Task: estimate the optB86b-vdW+U result for rhombohedral barium titanate (remark: doubtful).
Answer: calculated min. direct gap 2.390 eV
In experiments on BaTiO3 (tetragonal, P4mm), the smallest direct gap is 3.13 eV (single crystal, 298 K, from k^2 extrapolation, optical absorption edge).

Q: What does SCAN give for Mg4 S3 Te1 (space group Pm, #6) (ε_[010] = +1.5%, uniaxial)?
A: The calculated min. direct gap is 2.781 eV.

Q: What does PBEsol give for Al1 Ga1 N3 Y1 (space group I4mm, #107) (constrained to the YScAlN3 lattice)?
A: The calculated min. direct gap is 0.407 eV.

Q: What does HSE06 give for Cd1 Cl1 In1 S2 (space group P2/m, #10)?
A: The calculated min. direct gap is 1.813 eV.

Task: estimate the HSE06@PBE result for PbSiN2 (space group P3m1) (-1% biaxial strain in the (0001) plane).
Answer: calculated min. direct gap 1.823 eV

Q: What does AM05 give for a 2D sheet of Ge2 S1 Se1?
A: The calculated min. direct gap is 1.451 eV.

Q: What does PBE0@PBE give for Al1 B1 Ga2 N4 (space group Pm, #6)?
A: The calculated min. direct gap is 4.494 eV.

Task: estimate the HSE06 result for boron nitride (BN) (space group P-6m2, #187) (ε_biax = +3% in the (0001) plane, all other strains zero).
Answer: calculated min. direct gap 5.561 eV
When BN (hexagonal (h-BN), P63/mmc) is measured, the smallest direct gap is 6.4 eV (film, 300 K, photocurrent spectroscopy).

Q: What does GLLB-SC give for 2H-ScCuO2 (space group P63/mmc, #194) (-1.6% equibiaxial strain in (0001))?
A: The calculated min. direct gap is 4.576 eV.
In the lab, unstrained ScCuO2 (3-layer polytype, R-3m) shows an optical gap of 3.88 eV (powder, UV-vis absorption spectra).

Task: estimate the HSE06@PBE result for Cs2 O8 Rb1 Ta1 (space group I-42m, #121) (+3% equibiaxial strain in (001)).
Answer: calculated min. direct gap 5.964 eV

Q: What does RPBE give for γ-TaNO?
A: The calculated min. direct gap is 2.489 eV.
When TaNO (C2/m) is measured, the smallest direct gap is 2.59 eV (powder, optical).

Q: What does HSE06@PBE give for beta-HfMo2O8 (space group C2/c)?
A: The calculated min. direct gap is 4.723 eV.